{"compound": "TiSiO4", "space_group": "Pnc2", "method": "SevenNet-l3i5 (machine-learned potential)", "bulk modulus K [GPa]": 231}
{"compound": "α-germanium(II) telluride", "space_group": "#160", "method": "GGA-PBE", "bulk modulus K [GPa]": 32, "measured": "bulk modulus 49.9 GPa"}
{"compound": "NiPdSi2", "space_group": "#4", "method": "PET-OMat-S (machine-learned potential)", "bulk modulus K [GPa]": 157}
{"compound": "gallium monoarsenide (GaAs)", "space_group": "#194", "method": "PBE+D3", "bulk modulus K [GPa]": 72, "measured": "GaAs (cubic, F-43m): bulk modulus 75 GPa"}
{"compound": "Al3GaPd2", "space_group": "#42", "method": "PET-OMat-S (machine-learned potential)", "bulk modulus K [GPa]": 97}
{"compound": "Nb3O8Ta", "space_group": "#65", "method": "SevenNet-0 (machine-learned potential)", "bulk modulus K [GPa]": 218}
{"compound": "Pd", "space_group": "Fm-3m", "method": "GGA-PBE", "bulk modulus K [GPa]": 168, "measured": "bulk modulus 193.06 GPa (cubic, 298 K)"}
{"compound": "TaNi6Ge3Si3", "space_group": "P-6m2", "method": "PET-OMat-S (machine-learned potential)", "bulk modulus K [GPa]": 164}
{"compound": "Al5Cu", "space_group": "#164", "system": "fixed TiAl5 cell", "method": "PET-MAD-S 1.6 (machine-learned potential)", "bulk modulus K [GPa]": 71}
{"compound": "CFeRe2Sn", "space_group": "#123", "method": "MACE-MPA-0 (machine-learned potential)", "remark": "not the ground state", "bulk modulus K [GPa]": 318}
{"compound": "Hf2N6NbZr3", "space_group": "#156", "method": "PET-OMAD-S (machine-learned potential)", "bulk modulus K [GPa]": 245}
{"compound": "BaO6SrZr2", "space_group": "#225", "method": "GGA-PBEsol", "bulk modulus K [GPa]": 164}
{"compound": "IMnPZn", "space_group": "#8", "method": "PET-OMat-S (machine-learned potential)", "remark": "doubtful", "bulk modulus K [GPa]": 30}
{"compound": "In2AlN3", "space_group": "P63mc", "method": "GGA-PBEsol", "bulk modulus K [GPa]": 152}
{"compound": "Hg5Se2Te3", "space_group": "#8", "method": "Stillinger-Weber (force field)", "bulk modulus K [GPa]": 45}
{"compound": "SrPb3", "space_group": "Pm-3m", "method": "GGA-PBE", "bulk modulus K [GPa]": 35}
{"compound": "MoS4Ta", "space_group": "#187", "method": "PBE+D3(BJ)", "bulk modulus K [GPa]": 61}
{"compound": "Mg3S2Te", "space_group": "#156", "method": "DFT-LDA", "bulk modulus K [GPa]": 51}
{"compound": "β-cobalt metal", "method": "GGA-PBEsol", "bulk modulus K [GPa]": 244, "measured": "bulk modulus 182 GPa (300 K)"}
{"compound": "AgCo2Ni", "space_group": "#25", "method": "PET-OMat-S (machine-learned potential)", "bulk modulus K [GPa]": 150}
{"compound": "WC-type tantalum(IV) carbide", "method": "GGA-PBEsol", "bulk modulus K [GPa]": 310, "measured": "TaC (Fm-3m): bulk modulus 344 GPa (room-temperature experiment of Brown et al. 1966)"}
{"compound": "GeSe2", "space_group": "P-3m1", "method": "PBE+D3(BJ)", "bulk modulus K [GPa]": 37}
{"compound": "Bi2Cr3Fe3", "space_group": "#187", "method": "MACE-MPA-0 (machine-learned potential)", "bulk modulus K [GPa]": 38}
{"compound": "Ba2TiSnO6", "space_group": "Fm-3m", "method": "GGA-PBEsol", "bulk modulus K [GPa]": 164}